formula, space group, system, functional, remark, computed lowest direct bandgap [eV], experiment
Pb2TiZrO6, P4/mmm, -, SCAN, -, 2.042, -
In5GaSb6, Pm, +2.4% uniaxial strain along [010], HSE06, "doubtful: the step to a band edge, which was taken from another method's bands, may not hold here", 0.272, -
orthorhombic Hf2ZrO6, C222, -, HSE06@PBE, -, 6.154, -
InSbTe3, -, two-dimensional (2D) nanosheet, PBEsol, -, 1.014, -
tetragonal CuLaOSe, P4/nmm, on the lattice of LaCuOTe, GW (G0W0@PBE), -, 1.533, "unstrained CuLaOSe (P4/nmm): band gap 2.8 eV (powder, diffuse reflectance absorption edge)"
orthorhombic ordered Cs0.75Rb0.25F, Cmmm, +0.75% uniaxial strain along [100], PBE, -, 5.258, -
Ga3Te2Se, -, "two-dimensional (2D) nanosheet, +1.5% biaxial strain in its plane", PBE0@PBE, -, 2.650, -
trigonal ordered AlTe0.5Se0.25S0.25, P3m1, on the lattice of Ga4Te2SeS, GW (G0W0@PBE), -, 1.694, -